First-principles data

We ran HSEsol on tetragonal GaInLi2S4 in I-4 and found that its E_form is -1.12 eV atom⁻¹.
We ran r2SCAN+rVV10 on tetragonal Cu3RuTi6 in P4/mmm and found that its V/N is 14.8 Å3/atom.
We ran r2SCAN+rVV10 on SrZnCl4 in I41/a and found that its E_form is -2.19 eV atom⁻¹.
When triclinic BeZnB2O5 in P-1 is calculated with r2SCAN+rVV10, the E_form is -2.42 eV atom⁻¹.
We ran HSE on SnI2F2 in C2/m and found that its calculated band gap is 1.91 eV.
When orthorhombic ReBr2Cl2 in Fdd2 is calculated with HSE, the calculated minimum direct band gap is 2.11 eV.
When trigonal B2PS in P-3m1 is calculated with HSE, the net spin moment is 0.00 μB/atom.
We ran r2SCAN, from the Fermi surface on Y2ScGe2 in P4/mbm and found that its average plasma frequency ωp is 2.50 eV.
When orthorhombic In2NiEu in Cmcm is calculated with r²SCAN, the V/N is 22.1 Å3/atom. Measurements on it find a volume of 22.41 Å³/atom (diffraction).
When trigonal TiCr2MnS6 in P-31m is calculated with r2SCAN+rVV10, the calculated minimum direct band gap is 0.85 eV.
When tetragonal Zn2CaGe2 in I4/mmm is calculated with r2SCAN+rVV10, the volumetric mass density is 5.55 g cm⁻³, the energy above the lowest-energy combination of other phases is 15 meV per atom, the cohesive energy Ec is 3.12 eV atom⁻¹ and the DOS at EF is 0.22 per eV per atom.
When rhombohedral CaGe2Cl4 in R-3m is calculated with HSEsol, the calculated minimum direct band gap is 1.09 eV, the volumetric mass density is 2.57 g cm⁻³ and the energy above the lowest-energy combination of other phases is 38 meV per atom.
When Be2ThB2O7 in Pmn21 is calculated with HSE, the calculated band gap is 6.52 eV.
We ran GGA-PBE on MS2-LiB and found that its volumetric mass density is 1.30 g cm⁻³, its energy above the lowest-energy combination of other phases is -15 meV per atom, its cohesive energy Ec is 4.11 eV atom⁻¹ and its DOS at EF is 0.17 per eV per atom.
When monoclinic NiCs3Cl5 in C2/m is calculated with r2SCAN+U, the volumetric mass density is 3.41 g cm⁻³ and the energy above the lowest-energy combination of other phases is 40 meV per atom.
When rhombohedral AgLaO2 in R-3m is calculated with r2SCAN+rVV10, the E_form is -2.37 eV atom⁻¹.